Computed values

an independent-particle absorption spectrum (r2SCAN, shifted to HSE06's gap) gives orthorhombic Al1 In1 O4 Si1 (space group Pna2_1) a birefringence at 589 nm of 0.290, a refractive index at 589 nm of 2.01 and a calculated offset of the absorption edge above Eg of 0.37 eV.

Boltzmann equation in r2SCAN+rVV10 gives tetragonal Al1 Cu1 Ge1 Te4 (space group I-4) a r²SCAN+rVV10 κl,avg at room temperature of 5.37 W/mK.

r2SCAN with independent particles and HSE06's gap gives tetragonal Ca1 Ge1 Mg1 (space group P4/nmm) (gap: HSE06, wavelength: 1064, thickness: 500) an ε∞ (IPA) of 15.27.

r²SCAN predicts that cubic Cs2 F6 K1 La1 (space group Fm-3m) (remark: without LO-TO splitting) has a highest Γ-point phonon frequency of 468 1/cm.

r²SCAN predicts that Ba3Ni4P4H2 (space group P4/mmm) has a degree of current spin polarization (negative when minority-spin dominated) of 0.0 %, a smallest unscreened plasma frequency for any polarisation direction of 0.13 eV, a maximum plasma frequency over all directions of 4.88 eV, a ρ × λ of 15.4 10⁻¹⁶ Ω m², a minimum ρλ over the transport axes of 10.3 10⁻¹⁶ Ω m² and a √⟨v_F²⟩ of 4.66 10⁵ m/s.

r2SCAN with spin-orbit coupling predicts that rhombohedral Au2 Ba2 Te1 (space group R-3m) has an E_inv (r2SCAN, negative for inverted bands) of 0.23 eV.

r2SCAN+rVV10 predicts that orthorhombic F5 K1 (space group Imm2) has an ε(0) of 10.8.

Experiment gives Ag1 La1 Sb2 (P4/nmm) a plasma energy of 5.01 eV (single crystal, in the basal plane, 295 K, reflectivity). r2SCAN+rVV10, from the Fermi surface predicts that tetragonal Ag1 La1 Sb2 (space group P4/nmm) has a ⟨ωp⟩ of 4.37 eV.